First-principles data

| Crystal | Symmetry | System | expt. | Functional | Result |
|---|---|---|---|---|---|
| matlockite-type calcium hydride bromide | - | sheet, 2L | - | HSE06@PBE | theoretical Eg 5.5 eV |
| chalcopyrite zinc tin arsenide(110) surface | - | 8.3 Å thick | bulk ZnSnAs2 (I-42d): band gap = 0.59 eV (single crystal) | optB88-vdW | theoretical Eg 0.5 eV |
| gamma-TeO2 | P212121 | - | TeO2 (alpha-TeO2 (paratellurite), P41212): smallest direct gap = 3.79 eV (powder, diffuse reflectance spectroscopy) | HSE03 | theoretical lowest direct bandgap 4.069 eV |
| TaNiAl2 | I-4m2 | (100) surface, 3.8 Å film | - | vdW-DF2 | work function Φ 3.8 eV |